Simulation summary

crystal	symmetry	case	theory	remark	result	measured
hexagonal SeTi	P6₃/mmc	-	DFT (PBEsol)	-	volume per atom 16.5 Å3/atom	volume 17.06 Å³/atom (diffraction)
UIr2	Fd-3m	-	PET-OMat-S (machine-learned potential)	-	ΔHf -0.60 eV per atom	-
ZrTaTi6	Amm2	-	r2SCAN+SOC	-	theoretical bandgap 0.00 eV	-
triclinic C₁₂H₈N₂O₄	P-1	at 4 gigapascals	MS0	doubtful	electron effective mass 0.88 m0	-
tetragonal Al₂CoPt₃	P4mm	-	MACE-MPA-0 (machine-learned potential)	-	bulk elastic modulus 173 GPa	-
Au2AgSn4	R-3m	-	SCAN	doubtful: it includes the strain energy of another functional's geometry	ΔHf -0.11 eV per atom	-
cubic BiP₃Pu₄	Pm-3m	-	HSE06 hybrid DFT	-	theoretical bandgap 0.00 eV	-
cubic GaO₃Sb	Pm-3m	-	DFT-LDA	-	theoretical bandgap 0.93 eV	-